B2 FeTi, external pressure of 8 GPa
functional: MACE-MPA-0 (machine-learned potential)
V/N: 12.4 Å³/atom
measured: FeTi (Pm-3m) at ambient pressure: volume = 13.18 Å³/atom (diffraction)

alpha-SnWO4, +1% (100) biaxial strain
functional: PET-OMAD-S (machine-learned potential)
V/N: 13.8 Å³/atom
measured: unstrained SnWO4 (Pnna): volume = 13.65 Å³/atom (diffraction)

TiHf2Se6 in R-3
functional: PBE+D3(BJ)
V/N: 23.0 Å³/atom

MoPtSe4 in P-6m2
functional: GFN1-xTB (tight binding)
V/N: 17.7 Å³/atom

cubic TaNaO3, +2% (001) biaxial strain
functional: r²SCAN
V/N: 12.7 Å³/atom
measured: unstrained TaNaO3 (Pm-3m): volume = 12.15 Å³/atom (diffraction)

CoNiTe2 in P-3m1, -1% uniaxial strain along [0001]
functional: SevenNet-l3i5 (machine-learned potential)
V/N: 17.9 Å³/atom

Hf2MoCN2 in P-3m1
functional: r²SCAN
V/N: 11.3 Å³/atom

Mg2ZnN2 in P-3m1
functional: GGA-PBE
V/N: 11.6 Å³/atom

fcc Cu
functional: GGA-PBEsol
V/N: 11.5 Å³/atom
measured: volume = 11.81 Å³/atom (diffraction)

AlSc3LuN5 in R3m
functional: GGA-PBE
V/N: 11.3 Å³/atom

delta-InNi in Pm-3m
functional: r²SCAN
V/N: 15.1 Å³/atom

GeSiO4 in Cmmm, at 2 GPa
functional: SevenNet-l3i5 (machine-learned potential)
V/N: 8.7 Å³/atom

TiCaNP in R3m
functional: GGA-PBE
V/N: 15.1 Å³/atom

Ag3YBa2O6 in P4/mmm
functional: SevenNet-l3i5 (machine-learned potential)
V/N: 17.7 Å³/atom

HfSrCO in P3m1
functional: GGA-PBEsol
V/N: 18.3 Å³/atom

reidite (ZrSiO4) in I41/a
functional: PET-OMAD-S (machine-learned potential)
V/N: 9.8 Å³/atom
measured: volume = 9.81 Å³/atom (diffraction)

Sb in Pm-3m, started as R-3m
functional: PBE+D3(BJ)
V/N: 28.5 Å³/atom
measured: volume = 31.55 Å³/atom (diffraction)

Pt8Ge3Si5 in Cm
functional: GGA-PBEsol
V/N: 15.4 Å³/atom

hexagonal NiTe, +1% (0001) biaxial strain
functional: GGA-PBEsol
V/N: 17.9 Å³/atom
measured: unstrained NiTe (P63/mmc): volume = 18.15 Å³/atom (diffraction)

Y2GaH9 in P-3m1
functional: GGA-PBE
V/N: 15.8 Å³/atom

NbHfP2 in P63mc
functional: GGA-PBEsol
V/N: 16.7 Å³/atom

Ta2O5 in Pmm2, +3.6% (001) biaxial strain
functional: PET-OMat-S+D3(BJ) (machine-learned potential)
V/N: 13.3 Å³/atom
measured: unstrained Ta2O5 (Pmmm): volume = 12.73 Å³/atom (diffraction)

Pb2K in Fd-3m
functional: GGA-PBE
V/N: 37.0 Å³/atom
measured: Pb2K (P63/mmc): volume = 34.44 Å³/atom (diffraction)

shandite Sn2Co3S2, -2% (11-20) biaxial strain
functional: GGA-PBEsol
V/N: 14.7 Å³/atom
measured: unstrained Sn2Co3S2 (R-3m): volume = 15.54 Å³/atom (diffraction)